Simulation summary

Formula	Symmetry	Case	Functional	Remark	Result	experiment
B1 hafnium(III) nitride	-	-	DFT-PBE	-	V/N 11.8 Å3/atom	volume 11.53 Å³/atom (diffraction)
rhombohedral Nb5CN4	R-3m, no. 166	-	PET-OMAD-S (machine-learned potential)	-	lowest optical phonon frequency at Γ (imaginary shown as negative) 92.24 1/cm	-
tetragonal ordered CdS0.5Te0.5	P-4m2, no. 115	-	DFT-PBEsol	without LO-TO splitting	highest Γ-point phonon frequency 237 1/cm	-
cubic NaBiZr2O6	Fm-3m, no. 225	-	DFT-PBE	-	calculated band gap 0.87 eV	-
wurtzite indium monoantimonide	P6_3mc, no. 186	-	DFT-PBE	-	V/N 36.5 Å3/atom	InSb (F-43m): volume 33.98 Å³/atom (diffraction)
tetragonal Cu2ZnSnO4	P4mm, no. 99	-	r²SCAN+D3(BJ)	-	unit-cell edge length a 3.828 angstrom; lattice parameter c 7.675 angstrom; mass per unit volume 5.540 g/cm3; mean nearest-neighbour (NN) spacing 1.976 angstrom; minimum first-shell distance around Cu 1.932 angstrom; distance from copper to the furthest atom in its first coordination sphere 1.945 angstrom	-
tetragonal HfPdNi2Ge2	P4mm, no. 99	[100], [001] shear strain component = +2.4%	SevenNet-l3i5 (machine-learned potential)	-	elastic strain energy -0.312 meV/atom; shear stress -0.239 GPa	-
cubic MnFe2Si	Fm-3m, no. 225	-2.4% [111] uniaxial strain	MACE-MPA-0 (machine-learned potential)	-	V/N 10.7 Å3/atom	unstrained MnFe2Si (Fm-3m): volume 10.92 Å³/atom (diffraction)